Relaxed structures from a DFT study of Pt on Zr's site in Pb2ZrTiO6 (R3m)

They can include metastable forms and reference structures, such as a clean host or a free molecule. Learned potentials proposed many of the starting structures, and made any amorphous part.

A periodic cell (O36Pb12PtTi6Zr5), relaxed in r2SCAN with forces of up to 0.21 eV/Å left:
60
Lattice="5.7339 -6.621 -4.7477 -2.867 8.2762 -4.7477 5.7339 6.621 4.7477" pbc="T T T"
O 4.315 2.455 -7.719
Ti 2.786 1.616 -6.202
O 4.306 0.851 -5.325
O 2.896 3.305 -5.284
O 7.122 5.739 -5.291
O 1.454 5.841 -5.283
O 4.327 5.753 -5.297
O 5.677 -1.708 -5.229
Pb 2.936 -1.669 -4.8
Pb 5.731 3.36 -4.823
Zr 5.785 0.005 -3.897
Zr 2.821 4.956 -3.875
Zr 8.624 5.023 -3.918
O 1.427 9.092 -2.971
O 4.187 -0.742 -2.875
O 5.714 1.786 -2.867
O 2.902 6.758 -2.876
O 8.595 6.751 -2.855
O 7.246 -0.936 -2.842
O 1.31 4.095 -2.842
O 7.105 4.117 -2.84
O 4.425 4.205 -2.85
O 4.167 9.124 -2.827
O 7.297 9.11 -2.831
Pb 2.85 1.401 -2.558
Pb 5.974 -3.429 -2.489
Pb 8.672 1.886 -2.461
Pb 5.696 6.388 -2.489
Pb -0.009 6.978 -2.537
Ti 2.876 -1.746 -1.506
Ti 0.022 3.348 -1.487
Ti 5.732 3.263 -1.507
Ti 2.951 8.229 -1.46
Ti 8.586 -1.557 -1.436
O 2.863 0.018 -0.563
O 10.017 2.446 -0.559
O 7.18 2.496 -0.555
O 5.729 4.979 -0.555
O 1.427 7.454 -0.594
O 2.813 9.912 -0.551
O 8.581 -0.036 -0.452
O 1.395 2.478 -0.502
O 4.328 2.505 -0.5
O 4.294 7.461 -0.504
O 7.2 7.46 -0.472
O 4.362 12.4 -0.494
Pb 5.675 -0.003 -0.048
Pb 0.053 0.099 -0.038
Pb 2.861 4.862 -0.017
Pb 5.727 9.908 0.008
Pt 2.867 1.654 0.657
Zr 8.601 1.664 0.926
Zr 5.706 6.548 0.919
O 2.87 3.29 1.801
O 8.649 3.46 1.883
O 4.199 5.669 1.925
O 7.286 5.814 1.915
O 5.73 8.337 1.886
O 4.304 10.605 1.901
Pb 5.434 3.115 2.222

A periodic cell (O36Pb12PtTi6Zr5, charge +2, atomic moments summing to 1.8 μB), relaxed in r2SCAN with forces of up to 0.28 eV/Å left:
60
Lattice="5.7339 -6.621 -4.7477 -2.867 8.2762 -4.7477 5.7339 6.621 4.7477" pbc="T T T"
O 4.425 2.251 -7.803
O 1.631 2.592 -7.579
Ti 2.804 1.619 -6.189
O 5.893 -1.705 -5.271
O 4.279 0.767 -5.324
O 3.031 3.327 -5.322
O 1.361 5.704 -5.277
O 7.049 5.653 -5.281
O 4.237 5.898 -5.308
Pb 5.752 3.318 -4.842
Zr 5.733 -0.006 -3.859
Zr 2.862 4.96 -3.869
Zr 8.617 5.016 -3.912
O 1.443 9.244 -2.991
O 4.276 -0.983 -2.861
O 7.31 -0.844 -2.857
O 1.428 3.941 -2.853
O 2.723 6.775 -2.875
O 1.592 -0.691 -2.809
O 5.662 1.755 -2.817
O 7.177 4.015 -2.829
O 4.481 4.258 -2.834
O 8.449 6.745 -2.834
O 4.189 9.046 -2.845
Pb 2.721 1.56 -2.562
Pb 5.862 -3.341 -2.468
Pb 8.538 1.826 -2.458
Pb 5.772 6.433 -2.476
Pb 0.032 6.836 -2.481
Ti 2.894 -1.719 -1.518
Ti 5.71 3.279 -1.498
Ti -0.072 3.378 -1.546
Ti 8.601 -1.554 -1.432
Ti 2.96 8.213 -1.446
O 3.122 0.064 -0.556
O 1.421 2.251 -0.557
O 5.904 4.997 -0.554
O 1.381 7.571 -0.577
O 2.945 9.932 -0.556
O 8.689 -0.007 -0.479
O 7.119 2.424 -0.533
O 9.979 2.579 -0.531
O 4.255 7.37 -0.506
O 4.252 12.577 -0.513
O 4.245 2.66 -0.441
O 7.159 7.585 -0.449
Pb 5.718 -0.005 -0.079
Pb 0.046 0.054 -0.064
Pb 8.566 4.947 -0.06
Pb 2.803 4.886 -0.049
Pb 5.761 9.889 -0.035
Pt 2.872 1.637 0.669
Zr 8.617 1.656 0.923
Zr 5.673 6.545 0.933
O 2.558 3.226 1.744
O 8.404 3.434 1.923
O 4.249 5.51 1.911
O 5.647 8.339 1.904
O 4.413 10.754 1.924
Pb 5.702 3.18 2.273

A periodic cell (O36Pb12PtTi6Zr5, charge +4), relaxed in r2SCAN with forces of up to 0.22 eV/Å left:
60
Lattice="5.7339 -6.621 -4.7477 -2.867 8.2762 -4.7477 5.7339 6.621 4.7477" pbc="T T T"
O 4.445 2.1 -7.875
O 1.802 2.997 -7.621
Pb 2.908 4.945 -7.039
Ti 2.849 1.582 -6.164
O 1.372 5.535 -5.359
O 4.2 5.897 -5.378
O 5.956 -1.694 -5.343
O 4.192 0.675 -5.25
O 3.134 3.318 -5.349
O 7.026 5.565 -5.323
Pb 5.735 3.304 -4.893
Pb 5.694 -6.463 -4.786
Pb 2.958 -1.697 -4.844
Zr 5.862 -0.018 -3.852
Zr 8.561 5.029 -3.911
Zr 2.854 4.948 -3.828
O 7.961 -3.444 -3.009
O 1.451 9.343 -2.956
O 4.602 -1.437 -2.915
O 1.435 3.863 -2.868
O 2.652 6.752 -2.865
O 8.288 6.842 -2.884
O 7.46 -0.727 -2.83
O 1.761 -0.637 -2.83
O 5.572 1.675 -2.765
O 7.158 3.993 -2.794
O 4.453 4.223 -2.826
O 4.267 8.969 -2.767
Pb 2.863 1.637 -2.536
Pb 8.63 1.803 -2.516
Pb 0.088 6.727 -2.488
Pb 5.726 6.476 -2.449
Ti -0.084 3.386 -1.579
Ti 2.795 -1.733 -1.486
Ti 5.762 3.304 -1.506
Ti 8.625 -1.542 -1.434
Ti 2.962 8.209 -1.417
O 3.287 0.014 -0.582
O 1.341 2.092 -0.591
O 1.346 7.592 -0.559
O 7.066 2.373 -0.49
O 9.934 2.66 -0.542
O 5.886 4.977 -0.544
O 4.204 7.298 -0.465
O 7.094 7.644 -0.505
O 2.991 9.919 -0.502
O 8.861 -0.04 -0.405
O 4.148 2.713 -0.402
O 4.254 12.68 -0.427
Pb 5.658 0.025 -0.088
Pb 2.895 4.859 -0.08
Pb 5.716 9.876 -0.081
Pt 2.801 1.596 0.655
Zr 8.531 1.718 0.913
Zr 5.759 6.525 0.951
O 4.338 5.383 1.905
O 5.489 8.303 1.907
O 4.412 10.845 1.922
O 8.253 3.428 1.956
Pb 5.569 3.12 2.213

A periodic cell (O36Pb12PtTi6Zr5, charge +4, atomic moments summing to 1.8 μB), relaxed in r2SCAN with forces of up to 0.22 eV/Å left:
60
Lattice="5.7339 -6.621 -4.7477 -2.867 8.2762 -4.7477 5.7339 6.621 4.7477" pbc="T T T"
O 4.464 2.122 -7.826
O 1.797 2.986 -7.612
Pb 2.894 4.933 -7.036
Ti 2.846 1.571 -6.17
O 3.14 3.322 -5.355
O 4.18 5.899 -5.407
O 5.968 -1.698 -5.338
O 1.368 5.553 -5.346
O 7.013 5.581 -5.295
O 4.195 0.669 -5.249
Pb 5.734 3.306 -4.902
Pb 2.965 -1.692 -4.85
Zr 5.858 -0.02 -3.852
Zr 8.567 5.022 -3.899
Zr 2.86 4.955 -3.832
O 1.433 9.342 -2.953
O 4.607 -1.445 -2.916
O 1.458 3.851 -2.874
O 4.472 4.229 -2.851
O 2.667 6.747 -2.856
O 8.31 6.818 -2.852
O 7.456 -0.727 -2.845
O 1.759 -0.635 -2.818
O 5.549 1.672 -2.762
O 7.164 3.976 -2.781
O 4.26 8.978 -2.761
Pb 2.869 1.669 -2.519
Pb 8.643 1.805 -2.522
Pb 0.09 6.736 -2.486
Pb 5.733 6.481 -2.447
Ti -0.072 3.375 -1.561
Ti 2.791 -1.767 -1.509
Ti 5.771 3.307 -1.514
Ti 8.625 -1.524 -1.433
Ti 2.966 8.214 -1.416
O 3.262 0.058 -0.583
O 1.351 2.105 -0.61
O 1.337 7.59 -0.568
O 7.049 2.371 -0.481
O 4.088 2.7 -0.464
O 9.937 2.664 -0.538
O 5.857 4.969 -0.538
O 4.198 7.292 -0.459
O 7.093 7.638 -0.506
O 2.976 9.911 -0.486
O 8.801 -0.03 -0.403
O 4.268 12.632 -0.438
Pb 5.676 0.017 -0.091
Pb -0.016 0.114 -0.081
Pb 2.897 4.888 -0.087
Pb 5.721 9.883 -0.068
Pt 2.796 1.598 0.66
Zr 8.536 1.702 0.906
Zr 5.764 6.532 0.958
O 2.243 3.168 1.717
O 8.277 3.43 1.947
O 4.33 5.42 1.929
O 5.494 8.312 1.897
O 4.418 10.837 1.931
Pb 5.585 3.132 2.226

A periodic cell (O36Pb12PtTi6Zr5, charge -2), relaxed in r2SCAN with forces of up to 0.12 eV/Å left:
60
Lattice="5.7339 -6.621 -4.7477 -2.867 8.2762 -4.7477 5.7339 6.621 4.7477" pbc="T T T"
O 3.026 0.204 -7.575
O 4.241 2.965 -7.038
Ti 2.827 1.644 -6.275
O 5.683 -1.697 -5.261
O 4.276 5.805 -5.269
O 4.303 0.955 -5.242
Pb 5.733 3.082 -5.213
O 2.587 3.365 -5.207
O -1.366 5.99 -5.169
O 1.422 5.964 -5.151
O 7.117 5.986 -5.088
Zr 8.611 4.898 -4.012
Pt -0.446 9.276 -3.978
Zr 5.806 -0.067 -3.936
Zr 2.836 4.92 -3.857
O 4.232 -0.843 -2.941
O 4.45 4.227 -2.878
O 1.312 8.983 -2.94
O 7.311 9.127 -2.894
O 7.247 -0.774 -2.757
O 5.7 1.745 -2.785
O 2.92 6.709 -2.782
O 4.131 9.151 -2.79
O 1.397 4.077 -2.686
O 7.158 4.315 -2.695
Pb -0.173 6.449 -2.659
Pb 8.756 1.419 -2.565
Pb 3.142 1.582 -2.554
Pb 5.729 6.305 -2.63
Pb 5.81 -3.449 -2.514
Ti 2.846 -1.709 -1.608
Ti 5.835 3.258 -1.597
Ti 8.546 -1.68 -1.501
Ti 0.042 3.204 -1.484
Ti 2.91 8.157 -1.501
O 3.274 0.153 -0.843
O 9.9 2.613 -0.574
O 4.348 2.729 -0.585
O 2.716 9.989 -0.608
O 8.618 0.107 -0.54
O 5.611 5.068 -0.54
O 1.407 7.554 -0.509
O 7.137 7.558 -0.516
O 1.174 2.211 -0.407
O 7.124 2.623 -0.414
O 4.24 7.571 -0.427
Pb 5.536 -0.157 -0.168
Pb 8.802 4.756 -0.229
Pb 3.057 4.625 -0.116
Pb 5.823 9.782 -0.095
Zr 8.545 1.603 0.881
Zr 5.815 6.561 0.853
Pb 5.316 2.845 1.837
O 8.678 3.422 1.943
O 5.645 8.424 1.864
O 4.399 10.833 1.887
O 3.013 3.587 1.992
O 7.256 5.83 2.005
O 4.239 5.947 1.984
Pb 5.599 6.421 4.508

A periodic cell (O36Pb12PtTi6Zr5, charge -4), relaxed in r2SCAN with forces of up to 0.17 eV/Å left:
60
Lattice="5.7339 -6.621 -4.7477 -2.867 8.2762 -4.7477 5.7339 6.621 4.7477" pbc="T T T"
O 3.892 2.675 -7.62
Ti 2.857 1.675 -6.226
O 4.256 0.782 -5.307
O 7.086 5.617 -5.302
O 1.333 5.695 -5.282
O 4.282 5.739 -5.3
O 5.806 -1.769 -5.174
O 2.84 3.267 -5.212
Pb 5.837 3.392 -4.944
Pb 0.09 3.373 -4.796
Zr 5.742 -0.013 -3.935
Zr 2.891 5.031 -3.881
Zr 8.624 5.016 -3.9
O 4.214 -0.894 -2.872
O 5.804 1.762 -2.9
O 1.405 4.054 -2.869
O 2.667 6.779 -2.901
O 8.674 6.759 -2.913
O 2.149 9.455 -2.919
O 4.418 4.268 -2.761
O 7.176 9.007 -2.798
Pt 0.162 9.375 -2.846
O 7.218 -0.698 -2.728
O 7.243 4.073 -2.708
O 4.479 8.895 -2.694
Pb 5.986 -3.349 -2.576
Pb 0.137 6.731 -2.558
Pb 5.77 6.902 -2.56
Pb 8.338 1.648 -2.531
Pb 2.759 1.589 -2.334
Ti 2.905 -1.729 -1.573
Ti 5.712 3.408 -1.592
Ti 8.58 -1.62 -1.533
Ti -0.101 3.334 -1.547
Ti 2.901 8.294 -1.509
O 2.773 -0.109 -0.677
O 1.351 2.457 -0.677
O 4.318 2.488 -0.707
O 10.025 2.471 -0.555
O 4.298 7.328 -0.604
O 7.138 7.392 -0.597
O 4.262 12.34 -0.631
O 8.631 -0.057 -0.476
O 7.081 2.303 -0.54
O 1.431 7.427 -0.545
O 5.833 4.842 -0.406
O 2.849 9.792 -0.362
Pb 5.458 0.362 -0.234
Pb 2.773 4.401 -0.177
Pb 0.292 0.212 -0.109
Pb 8.486 5.054 -0.067
Zr 8.611 1.626 0.832
Zr 5.617 6.624 0.836
O 8.462 3.421 1.781
O 7.227 5.788 1.818
O 5.713 8.365 1.832
O 2.615 3.563 1.878
O 4.421 10.726 1.858
O 4.269 5.686 1.995
Pb 5.72 3.493 2.178

A periodic cell (O36Pb12PtTi6Zr5, charge -3, atomic moments summing to 0.9 μB), relaxed in r2SCAN with forces of up to 0.11 eV/Å left:
60
Lattice="5.7339 -6.621 -4.7477 -2.867 8.2762 -4.7477 5.7339 6.621 4.7477" pbc="T T T"
O 3.747 2.767 -7.582
Ti 2.843 1.663 -6.201
O 4.324 5.599 -5.362
O 1.444 5.721 -5.37
O 5.661 -1.699 -5.304
O 4.262 0.817 -5.275
O 7.114 5.65 -5.268
O 2.686 3.208 -5.131
Pb 5.809 3.434 -4.875
Pb 2.868 -1.525 -4.808
Pb 0.104 3.324 -4.843
Zr 5.796 0.017 -3.923
Zr 2.9 4.998 -3.889
Zr 8.631 5.076 -3.925
O 7.223 -1.03 -2.856
O 4.263 -0.876 -2.911
O 5.871 1.714 -2.871
O 1.263 4.21 -2.886
O 8.71 6.746 -2.864
O 2.686 6.762 -2.932
O 1.988 9.356 -2.917
O 7.21 4.077 -2.756
O 4.381 4.168 -2.788
O 7.092 8.91 -2.813
Pt -0.004 9.43 -2.843
O 4.391 8.942 -2.716
Pb 8.523 1.933 -2.597
Pb 5.769 6.893 -2.551
Pb 5.735 -3.185 -2.531
Pb 0.148 6.642 -2.504
Pb 2.842 1.557 -2.313
Ti 2.849 -1.738 -1.557
Ti -0.06 3.34 -1.573
Ti 8.574 -1.605 -1.525
Ti 5.751 3.386 -1.543
Ti 2.932 8.278 -1.496
O 2.943 -0.111 -0.654
O 4.378 2.446 -0.69
O 1.381 2.509 -0.684
O 10.087 2.346 -0.561
O 7.137 7.322 -0.597
O 1.424 7.393 -0.621
O 4.318 7.369 -0.569
O 8.542 -0.13 -0.466
O 7.156 2.417 -0.544
O 4.374 12.318 -0.535
O 5.731 4.846 -0.398
O 2.801 9.788 -0.385
Pb 5.406 0.251 -0.215
Pb 0.181 0.323 -0.077
Pb 2.842 4.376 -0.115
Zr 8.558 1.639 0.822
Zr 5.659 6.587 0.871
O 8.668 3.399 1.803
O 5.777 8.371 1.811
O 3.07 3.333 1.868
O 7.274 5.76 1.865
O 4.286 10.6 1.894
O 4.257 5.702 2.018
Pb 5.497 3.35 2.13

A periodic cell (O36Pb12PtTi6Zr5, charge -1, atomic moments summing to 1 μB), relaxed in r2SCAN with forces of up to 0.19 eV/Å left:
60
Lattice="5.7339 -6.621 -4.7477 -2.867 8.2762 -4.7477 5.7339 6.621 4.7477" pbc="T T T"
O 3.963 2.521 -7.531
Ti 2.91 1.644 -6.205
O 5.684 -1.668 -5.307
O 4.316 5.71 -5.318
O 7.13 5.738 -5.301
O 1.441 5.818 -5.272
O 4.253 0.825 -5.235
O 2.706 3.284 -5.214
Pb 2.903 -1.611 -4.772
Pb 0.156 3.27 -4.799
Pb 5.846 3.305 -4.844
Pb 5.709 -6.512 -4.734
Zr 5.798 -0.026 -3.892
Zr 2.929 4.963 -3.876
Zr 8.667 4.994 -3.935
O 7.251 -0.994 -2.862
O 5.792 1.736 -2.922
O 7.132 4.04 -2.914
O 4.405 4.086 -2.851
O 1.282 4.204 -2.852
O 2.745 6.731 -2.858
O 1.458 9.124 -2.935
O 4.211 -0.768 -2.84
O 8.487 6.685 -2.828
O 7.077 8.957 -2.824
O 4.145 9.066 -2.846
Pb 5.932 -3.389 -2.479
Pb 3.024 1.481 -2.476
Pb 8.617 1.886 -2.488
Pb 0.21 6.598 -2.504
Pb 5.933 6.726 -2.474
Ti 2.863 -1.737 -1.487
Ti 8.598 -1.585 -1.455
Ti 0.022 3.281 -1.496
Ti 5.77 3.372 -1.548
Ti 2.946 8.225 -1.481
O 4.463 2.399 -0.645
O 7.248 2.516 -0.602
O 1.421 7.415 -0.591
O 2.752 9.893 -0.562
O 8.598 -0.058 -0.483
O 2.898 -0.018 -0.542
O 10.074 2.393 -0.524
O 1.39 2.504 -0.491
O 5.75 4.951 -0.525
O 7.117 7.417 -0.528
O 4.28 7.457 -0.509
O 4.37 12.393 -0.471
Pb 5.553 0.073 -0.082
Pb 2.887 4.827 0.001
Pt 2.805 1.606 0.723
Zr 8.532 1.696 0.887
Zr 5.743 6.577 0.922
O 2.89 3.296 1.83
O 8.658 3.438 1.893
O 4.207 5.672 1.909
O 7.291 5.782 1.911
O 5.787 8.371 1.892
O 4.281 10.593 1.931
Pb 5.37 3.097 2.184

A periodic cell (O36Pb12PtTi6Zr5, charge +1, atomic moments summing to 0.9 μB), relaxed in r2SCAN with forces of up to 0.24 eV/Å left:
60
Lattice="5.7339 -6.621 -4.7477 -2.867 8.2762 -4.7477 5.7339 6.621 4.7477" pbc="T T T"
O 4.288 2.597 -7.714
O 3.007 0.125 -7.608
Ti 2.768 1.592 -6.192
O 5.566 -1.657 -5.293
O 4.348 0.94 -5.32
O 2.806 3.3 -5.285
O 4.359 5.681 -5.316
O 7.165 5.802 -5.281
O 1.48 5.931 -5.272
Pb 5.668 3.297 -4.86
Pb 2.951 -1.716 -4.812
Zr 5.8 -0.019 -3.878
Zr 2.812 4.949 -3.884
Zr 8.592 4.985 -3.907
O 1.4 9.071 -3.027
O 7.221 -1.027 -2.859
O 4.161 -0.694 -2.859
O 5.79 1.779 -2.877
O 4.383 4.143 -2.864
O 2.978 6.757 -2.87
O 3.018 -3.198 -2.839
O 1.266 4.162 -2.833
O 7.063 4.197 -2.787
O 7.283 9.038 -2.823
O 4.137 9.173 -2.812
Pb 2.9 1.427 -2.553
Pb 5.857 -3.433 -2.484
Pb 5.655 6.347 -2.498
Pb -0.05 6.827 -2.486
Pb 2.636 11.37 -2.511
Pb 8.73 1.773 -2.444
Ti 2.851 -1.774 -1.517
Ti 5.776 3.249 -1.521
Ti 0.02 3.342 -1.499
Ti 8.59 -1.589 -1.44
Ti 2.951 8.203 -1.445
O 4.321 2.387 -0.568
O 1.447 7.402 -0.605
O 2.748 9.909 -0.555
O 2.654 0.045 -0.547
O 8.499 -0.044 -0.46
O 10.051 2.416 -0.537
O 7.189 2.532 -0.521
O 1.444 2.58 -0.457
O 5.598 4.947 -0.532
O 7.232 7.364 -0.473
O 4.31 7.511 -0.467
O 4.398 12.309 -0.489
Pb 5.701 -0.029 -0.08
Pb 0.102 0.043 -0.045
Pb 2.933 4.877 -0.042
Pb 5.703 9.894 -0.004
Pt 2.871 1.663 0.665
Zr 8.61 1.619 0.924
Zr 5.736 6.53 0.935
O 3.092 3.303 1.759
O 7.247 5.695 1.934
O 4.159 5.774 1.939
O 5.788 8.327 1.924
O 4.279 10.542 1.894

A periodic cell (O36Pb12PtTi6Zr5, charge +3, atomic moments summing to 2.7 μB), relaxed in r2SCAN with forces of up to 0.14 eV/Å left:
60
Lattice="5.7339 -6.621 -4.7477 -2.867 8.2762 -4.7477 5.7339 6.621 4.7477" pbc="T T T"
O 4.519 2.217 -7.809
O 1.667 2.649 -7.588
Ti 2.782 1.612 -6.178
O 5.936 -1.71 -5.273
O 4.235 0.715 -5.319
O 3.076 3.31 -5.325
O 7.05 5.621 -5.301
O 1.355 5.668 -5.294
O 4.239 5.925 -5.315
Pb 5.722 3.297 -4.863
Zr 5.746 -0.005 -3.857
Zr 2.858 4.953 -3.876
Zr 8.593 5.012 -3.911
O 1.528 9.366 -2.999
O 4.313 -1.034 -2.865
O 7.357 -0.793 -2.856
O 1.457 3.884 -2.85
O 2.67 6.763 -2.875
O 1.619 -0.644 -2.778
O 5.614 1.756 -2.822
O 7.182 3.993 -2.8
O -1.29 4.219 -2.808
O 4.485 4.269 -2.846
O 8.414 6.763 -2.842
O 4.245 8.968 -2.82
Pb 5.807 -3.312 -2.466
Pb 2.788 1.602 -2.544
Pb 8.553 1.774 -2.466
Pb 5.734 6.467 -2.472
Pb 0.022 6.734 -2.476
Ti -0.095 3.37 -1.551
Ti 2.865 -1.75 -1.531
Ti 5.757 3.31 -1.514
Ti 8.605 -1.549 -1.432
Ti 2.942 8.218 -1.439
O 1.392 2.141 -0.575
O 1.345 7.604 -0.585
O 8.77 0.002 -0.487
O 3.23 0.107 -0.548
O 7.075 2.377 -0.511
O 9.957 2.636 -0.513
O 4.151 2.697 -0.495
O 5.894 4.982 -0.539
O 4.199 7.304 -0.495
O 7.111 7.611 -0.456
O 2.995 9.928 -0.531
O 4.268 12.638 -0.456
Pb 5.71 -0.011 -0.064
Pb 2.833 4.917 -0.079
Pb 8.602 4.971 -0.071
Pb 0.031 0.065 -0.042
Pb 5.736 9.892 -0.044
Pt 2.883 1.637 0.657
Zr 8.597 1.658 0.926
Zr 5.698 6.556 0.951
O 2.546 3.215 1.701
O 8.375 3.431 1.942
O 4.277 5.464 1.903
O 5.531 8.347 1.907
Pb 5.63 3.192 2.253

A periodic cell (O36Pb12PtTi6Zr5, charge +5, atomic moments summing to 0.9 μB), relaxed in r2SCAN with forces of up to 0.29 eV/Å left:
60
Lattice="5.7339 -6.621 -4.7477 -2.867 8.2762 -4.7477 5.7339 6.621 4.7477" pbc="T T T"
O 4.46 2.09 -7.864
O 1.809 3.011 -7.624
Pb 2.881 4.944 -7.048
Ti 2.839 1.571 -6.16
O 3.136 3.328 -5.373
O 4.181 5.894 -5.417
O 5.983 -1.701 -5.342
O 1.365 5.555 -5.342
O 7.014 5.557 -5.319
O 4.184 0.671 -5.243
Pb 5.739 3.301 -4.94
Pb 5.678 -6.464 -4.758
Pb 2.973 -1.686 -4.844
Zr 5.868 -0.021 -3.85
Zr 8.569 5.026 -3.92
Zr 2.86 4.943 -3.82
O 7.941 -3.457 -3.021
O 4.627 -1.463 -2.909
O 1.461 3.836 -2.864
O 2.661 6.747 -2.857
O 8.285 6.845 -2.886
O 1.418 9.369 -2.93
O 7.469 -0.711 -2.833
O 1.77 -0.626 -2.823
O 7.17 3.984 -2.777
O 4.462 4.218 -2.838
O -1.306 4.252 -2.819
O 4.281 8.965 -2.754
O 5.544 1.653 -2.738
Pb 2.9 1.662 -2.519
Pb 8.655 1.771 -2.545
Pb 5.71 6.504 -2.459
Pb 0.106 6.709 -2.483
Ti -0.099 3.382 -1.579
Ti 2.789 -1.751 -1.499
Ti 5.812 3.33 -1.547
Ti 8.632 -1.538 -1.437
Ti 2.969 8.215 -1.417
O 3.296 0.058 -0.576
O 1.337 2.025 -0.611
O 1.34 7.595 -0.559
O 7.049 2.374 -0.476
O 9.934 2.671 -0.542
O 5.857 4.964 -0.538
O 4.186 7.283 -0.452
O 7.088 7.634 -0.505
O 2.991 9.919 -0.486
O 8.875 -0.038 -0.398
O 4.046 2.711 -0.426
O 4.239 12.696 -0.432
Pb 5.673 0.022 -0.088
Pb 2.904 4.878 -0.078
Pb 5.728 9.869 -0.084
Pt 2.78 1.594 0.664
Zr 8.522 1.725 0.907
Zr 5.776 6.535 0.961
O 4.343 5.392 1.918
O 5.47 8.305 1.907
O 8.262 3.427 1.977
Pb 5.581 3.126 2.2

A periodic cell (O36Pb12PtTi6Zr5, charge +2, atomic moments summing to 1.8 μB), relaxed in r2SCAN with forces of up to 0.16 eV/Å left:
60
Lattice="5.7339 -6.621 -4.7477 -2.867 8.2762 -4.7477 5.7339 6.621 4.7477" pbc="T T T"
O 4.245 2.243 -7.654
Ti 2.891 1.637 -6.222
Pb 6.013 3.447 -5.357
O 5.645 -1.673 -5.312
O 2.769 3.279 -5.296
O 4.262 5.8 -5.291
O 1.301 5.73 -5.15
O 7.028 5.705 -5.222
O 4.156 0.777 -5.148
Pb 0.245 3.49 -5.062
Pb 3.13 -1.581 -4.965
Zr 8.679 4.982 -3.965
Zr 5.836 0.032 -3.902
Zr 2.965 5.02 -3.916
O 7.218 -1.031 -2.854
O 1.238 9.015 -2.948
O 7.18 8.954 -2.873
O 4.255 -1.029 -2.848
O 1.36 3.964 -2.825
O 7.123 3.996 -2.794
O 4.169 8.954 -2.834
O 4.27 3.965 -2.749
O 2.695 6.641 -2.709
O 8.449 6.593 -2.748
Pb 5.916 -3.186 -2.597
O 5.563 1.58 -2.593
Pb 3.109 1.804 -2.608
Pb 8.879 1.779 -2.591
Pb 0.228 6.731 -2.576
Pb 6.003 6.741 -2.602
Ti 5.869 3.375 -1.651
Ti 2.931 -1.62 -1.553
Ti 0.036 3.353 -1.605
Ti 8.618 -1.552 -1.508
Ti 3.01 8.214 -1.485
O 2.853 0.043 -0.577
O 8.614 -0.017 -0.559
O 1.318 7.547 -0.551
O 2.721 9.909 -0.586
O 9.914 2.561 -0.512
O 5.609 4.92 -0.538
O 7.101 7.476 -0.532
O 4.236 12.481 -0.518
O 1.301 2.393 -0.357
O 6.961 2.414 -0.388
O 4.035 2.493 -0.383
O 4.194 7.432 -0.384
Pb 5.727 0.289 -0.212
Pb 3.154 4.844 -0.191
Pb 0.03 0.073 -0.147
Pt 2.734 1.571 0.744
Zr 8.61 1.706 0.847
Zr 5.815 6.609 0.866
O 4.228 5.542 1.879
O 7.221 5.629 1.91
O 4.34 10.598 1.899
O 2.638 3.044 2.007
O 8.491 3.269 2.103
Pb 5.926 3.442 2.135
O 5.583 8.194 2.11

A periodic cell (O36Pb12PtTi6Zr5, charge -2), relaxed in r2SCAN with forces of up to 0.28 eV/Å left:
60
Lattice="5.7339 -6.621 -4.7477 -2.867 8.2762 -4.7477 5.7339 6.621 4.7477" pbc="T T T"
O 4.121 1.974 -7.307
Ti 2.837 1.622 -6.092
O 5.587 -1.677 -5.27
O 4.285 5.744 -5.299
O 7.109 5.746 -5.311
O 1.426 5.777 -5.255
O 2.699 3.267 -5.159
O 4.008 0.713 -4.94
Pb 5.872 3.297 -4.943
Pb 2.988 -1.636 -4.824
Pb 0.174 3.265 -4.808
Pb 5.839 -6.418 -4.63
Zr 5.79 -0.017 -3.928
Zr 2.897 4.991 -3.85
Zr 8.654 4.983 -3.947
O 5.736 1.745 -2.962
O 7.039 4.046 -3.042
O 1.352 9.066 -2.994
O 7.26 -0.993 -2.9
O 1.286 4.113 -2.861
O 4.3 4.041 -2.773
O 2.745 6.738 -2.815
O 7.173 8.992 -2.829
O 4.131 9.09 -2.848
O 4.371 -0.95 -2.731
O 8.318 6.521 -2.691
Pb 0.126 6.92 -2.665
Pb 3.25 1.776 -2.452
Pb 8.829 1.777 -2.478
Pb 5.956 6.642 -2.507
Pb 5.678 -3.138 -2.436
Ti 5.936 3.393 -1.562
Ti 2.825 -1.653 -1.49
Ti 8.59 -1.605 -1.455
Ti 0.047 3.344 -1.514
Ti 2.937 8.207 -1.485
O 4.777 2.329 -0.657
O 7.415 2.621 -0.634
O 5.799 4.997 -0.57
O 1.289 7.513 -0.64
O 2.696 9.916 -0.621
O 8.571 -0.052 -0.504
O 2.875 -0.04 -0.499
O 10.13 2.336 -0.499
O 1.39 2.627 -0.502
O 6.918 7.519 -0.533
O 4.151 7.439 -0.42
O 4.345 12.443 -0.444
Pb 5.574 0.105 -0.103
Pb 2.91 4.827 0.019
Pt 2.737 1.672 0.666
Zr 8.574 1.68 0.889
Zr 5.791 6.559 0.939
O 2.95 3.319 1.825
O 8.703 3.391 1.932
O 4.224 5.673 1.909
O 7.343 5.751 1.898
O 5.677 8.335 1.919
O 4.219 10.564 1.947
Pb 5.34 3.083 2.131
